[DFT-LDA] LaScO3 [P3m1]: volume per atom = 13.2 Å^3/atom [observed: LaScO3 (Pnma): volume = 13.31 Å³/atom (diffraction)]
[PBE+D3(BJ)] hafnium ditelluride (HfTe2) [P-3m1, #164], biaxial ε_∥ = +2.4%, (0001) plane: electronic DOS in a window of about ±0.2 eV centered on the Fermi energy = 0.256 states/eV per atom, average band velocity magnitude at E_F = 4.362 10⁵ m/s, E_strain = 8.377 meV/atom, mean biaxial stress (tension positive) = 1.902 GPa